{"compound": "NiCoSi4", "space_group": "R-3m", "method": "PET-MAD-S 1.6 (machine-learned potential)", "volume [Å³/atom]": 12.6}
{"compound": "V5B2Si", "space_group": "I4/mcm", "system": "[100] axis strained uniaxially by +1.2%", "method": "PET-OMat-S (machine-learned potential)", "volume [Å³/atom]": 11.3, "lab value": "unstrained V5B2Si (I4/mcm): volume 11.38 Å³/atom (diffraction)"}